DFT results

formula  space group  system  functional  remark  top zone-centre optical mode [cm⁻¹]  measured
S1 Se1 Te1 Zn3  No. 156  -  PBE  without LO-TO splitting  293  -
Na2HCl  R-3m  -1% biaxial strain in the (10-10) plane  PBE  without LO-TO splitting  661  -
Ba1 In2  No. 129  -  PET-OMAD-S (machine-learned potential)  without LO-TO splitting  125  -
Ba6 O2 Pt1 Sn1  No. 123  -  SevenNet-0 (machine-learned potential)  without LO-TO splitting  280  -
Al2 Ti1  No. 225  -  PBE  without LO-TO splitting  314  -
C2 Si1 Ti1  No. 186  -  PBEsol  without LO-TO splitting  799  -
N2 Nb1 Zr1  No. 123  +3.6% biaxial strain in the (001) plane, other dimensions held  r2SCAN  without LO-TO splitting  474  -
MoTe2  -  sheet  r2SCAN  without LO-TO splitting  293  -
Ag2 Li1 Pb1  No. 225  on the lattice of LiAg2Sn  PBE  without LO-TO splitting  270  -
PbZnSSe  R3m  -  MACE-MPA-0 (machine-learned potential)  without LO-TO splitting  257  -
ordered Mg₀.₅Zn₀.₅Se  No. 156  -0.8% biaxial strain in the (0001) plane  PET-OMAD-S+D3(BJ) (machine-learned potential)  without LO-TO splitting  309  -
tin(IV) oxide  No. 180  -  r2SCAN+D3(BJ)  without LO-TO splitting  927  SnO2 (rutile, P42/mnm): highest zone-centre phonon = 776 cm⁻¹ (single crystal, B2g, Raman)
magnesium metasilicate  No. 44  started as Imm2  SevenNet-0 (machine-learned potential)  without LO-TO splitting  864  MgSiO3 (R-3): highest zone-centre phonon = 802 cm⁻¹ (powder, 293 K, Raman spectroscopy)
Nb1 O6 Sr2 Ti1  No. 123  -  PBEsol  without LO-TO splitting  676  -
rock-salt TaC  Fm-3m  -  PBEsol  without LO-TO splitting  563  -
Pt1 Si1 V6  No. 200  -2.25% biaxial strain in the (001) plane  PBE  without LO-TO splitting  354  -